Calculated properties

tetragonal KRu2As2 (space group I4/mmm); r²SCAN+rVV10; magnetization M: 0.0 μB per atom
Mg3GaN3 (space group R3m); hybrid DFT (HSE06); magnetization M: 0.0 μB per atom
cubic CsAu (space group Pm-3m); r²SCAN with spin-orbit coupling; r2SCAN+SOC band gap: 1.20 eV; vs experiment: optical gap 2.6 eV (CsCl type, 298 K)
hexagonal MgAg3 (space group P63/mmc); DFT (r2SCAN); crystal density: 8.27 g/cm³; signed distance to the hull of all other phases (positive above): -6 meV atom⁻¹; cohesive energy: 2.71 eV/atom; D(EF): 0.24 per eV per atom
tetragonal LiAl(SO4)2 (space group P-4); DFT (r2SCAN); enthalpy of formation: -2.0 eV/atom
NaCoO2 (space group I-42d); r²SCAN+U; crystal density: 3.56 g/cm³; signed distance to the hull of all other phases (positive above): 145 meV atom⁻¹
triclinic MoTe4I (space group P-1); DFT (r2SCAN); largest principal effective mass of holes: 1.97 m0; splitting between the top two valence bands at the VBM: 0.38 eV; smallest splitting between the lowest and next conduction bands near the conduction band minimum: 0.58 eV; smallest separation ΔE_min to the next band for near-edge hole states: 0.26 eV; r²SCAN mean in-plane hole mass: 0.58 m0
hexagonal PbI2 (space group P63/mmc); HSE06+D3; magnetization M: 0.0 μB per atom
orthorhombic TlF (space group Pmmn); r²SCAN+rVV10; atomic volume: 21 Å³/atom; vs experiment: TlF (Pma2): volume 20.52 Å³/atom (diffraction)
monoclinic Lu2OBrCl5 (space group Cm); rev-vdW-DF2; enthalpy of formation: -2.1 eV/atom
rhombohedral NaPd3HgS2 (space group R-3m); DFT (r2SCAN); magnetization M: 0.0 μB per atom
hexagonal Ag2ThF6 (space group P-62m), wavelength: 1064; crystal optics for second-harmonic generation (r²SCAN's bands, shifted to HSE06's gap); birefringence (λ = 1064 nm): 0.007; shortest wavelength generated by phase-matched frequency doubling: 891 nm